DFT results

Within SevenNet-l3i5 (machine-learned potential), CeOF [P4/nmm] is found to have a cell volume per atom of 13.8 Å³ per atom.
Within MACE-MPA-0 (machine-learned potential), YO<sub>2</sub> [P4<sub>2</sub>/mnm, tetragonal] is found to have a cell volume per atom of 16.5 Å³ per atom. Experiment gives YO2 (P21/c) a volume of 17.16 Å³/atom (diffraction).
Within r2SCAN meta-GGA, YLuCu2Te4 [P2/m] is found to have a cell volume per atom of 27.8 Å³ per atom.
PbCdAu<sub>6</sub> [Pmm2, orthorhombic] was studied in MS-PBEl, where its cell volume per atom equals 18.8 Å³ per atom.